Calculated properties

* Ga$_4$Li$_{11}$C$_{24}$ (P$\bar{3}$m1, #164): r2SCAN+rVV10 volume per atom 10 Å³/atom
* (112)-oriented PbCr$_2$Sn$_3$O$_{24}$P$_4$ surface (P1, #1): r2SCAN+rVV10 IE (semilocal DFT) 8.45 eV, E$_{vac}$ − E$_{CBM}$ (semilocal DFT) 6.02 eV
* (110)-oriented Ga$_2$BeSiN$_4$ surface (Pc, #7): r2SCAN specific surface energy 2.2 J/m2
* W7Tc2Si (P4/mmm): r2SCAN E$_f$ -0.1 eV per atom
* Nd$_3$CsTe$_4$ (P6$_3$/mmc, #194): r2SCAN+rVV10 (remark: 4f moments left out) total magnetic moment per atom 0.0 μ_B/atom
* PdNi$_3$ (Pmma, #51): r2SCAN E$_f$ 0.0 eV per atom
* Be$_3$CdHgSe$_5$ (C222$_1$, #20): r2SCAN r2SCAN high-frequency relative permittivity 6.69
* Li2Ba2SrCaSi2N6 (C2/c): r2SCAN ρ 4.50 g/cm³, E$_{compound}$ − E$_{competing}$ phases 24 meV per atom, cohesive energy 4.61 eV per atom
* InHg$_2$Au$_2$Pd$_9$Sb$_2$ (P4mm, #99): r2SCAN bulk modulus K 146 GPa
* SnGe3Te4 (R-3m): r2SCAN+rVV10 ρ 5.85 g/cm³, cohesive energy 3.30 eV per atom, density of states at the Fermi level 0.041 per eV per atom
* Be$_3$CdTe$_4$ (P$\bar{4}$3m, #215): r2SCAN volume per atom 26 Å³/atom
* ZnYbLi$_4$ (P$\bar{6}$m2, #187): r2SCAN ρ 3.66 g/cm³, E$_{compound}$ − E$_{competing}$ phases 87 meV per atom, cohesive energy 1.68 eV per atom, density of states at the Fermi level 0.72 per eV per atom
* Zn$_4$P$_6$N$_{12}$S (I$\bar{4}$3m, #217): r2SCAN E$_f$ -0.7 eV per atom
* Sc$_2$LaO$_4$ (Cmcm, #63): r2SCAN E$_f$ -3.6 eV per atom
* (001)-oriented V$_2$PaGe$_2$C surface (P4/mmm, #123): r2SCAN electron work function 3.2 eV
* Rb2Mo3Tc3Sb3Se3 (Pm), no spin: r2SCAN+rVV10 theoretical band gap 0.1 eV
* Ag2HgGeSe3S (Cm): r2SCAN+rVV10 ρ 6.30 g/cm³, E$_{compound}$ − E$_{competing}$ phases 24 meV per atom, cohesive energy 3.02 eV per atom
* Mg$_{24}$PN$_{15}$ (C2, #5): r2SCANh volume per atom 13 Å³/atom
* Sc2TiO5 (Cmcm): r2SCAN+rVV10 ρ 3.64 g/cm³, E$_{compound}$ − E$_{competing}$ phases 13 meV per atom, cohesive energy 7.15 eV per atom
* (100)-oriented Fe$_4$As$_5$Te$_3$ surface (P1, #1): r2SCAN (remark: may be polar) specific surface energy 0.7 J/m2
* (001)-oriented PtZn$_{26}$O$_{27}$ surface (I4/mmm, #139): r2SCAN specific surface energy 0.7 J/m2
* Sn$_2$PbTe$_4$ (R$\bar{3}$m, #166): r2SCAN+rVV10 interlayer sliding barrier 2.49 meV/Å^2, energy barrier for interlayer sliding at the more resistant gap if two exist 2.49 meV/Å^2
* MoGaO$_2$ (P2/c, #13): r2SCAN total magnetic moment per atom 0.0 μ_B/atom
* AlZr$_4$C$_3$ (P6$_3$/mmc, #194): r2SCAN volume per atom 15 Å³/atom
* Cs12Ag6Bi5ICl36 (C2/m): HSEsol volume per atom 31 Å³/atom
* (0001)-oriented Zr$_2$CI$_2$ surface (P$\bar{3}$m1, #164): r2SCAN+rVV10 electron work function 3.8 eV
* Cs2La6Te9 (P63/mcm): r2SCAN+rVV10 volume per atom 42 Å³/atom
* Pa$_2$MgO$_6$ (P$\bar{3}$1m, #162): HSE06 E$_f$ -3.3 eV per atom
* Pd$_2$Te$_3$ (R$\bar{3}$, #148): r2SCAN E$_f$ -0.3 eV per atom
* Pb2ZrO4 (P42/mbc): r2SCAN weighted surface energy γ̄ (Wulff shape) 0.47 J/m2, percentage area of the main crystallographic form in the equilibrium habit 35 %, flatness of the Wulff construction 1, elongation of the equilibrium crystal shape 2.4, ECS sphericity 0.85, formation energy E$_f$ of 5 nm NPs -2.217 eV per atom
* CoFe$_5$ZrHfSc (P$\bar{3}$m1, #164): r2SCAN largest atomic magnetic moment 2.57 μ_B, magnetization 0.93 T, spin polarization ratio at the Fermi energy (absolute value) 0.00 %, E(lowest non-FM order) − E(FM) 92 meV per magnetic atom
* TlCu2TaS4 (Ama2): r2SCAN volume per atom 24 Å³/atom [experimental value: volume 23.07 Å³/atom (diffraction)]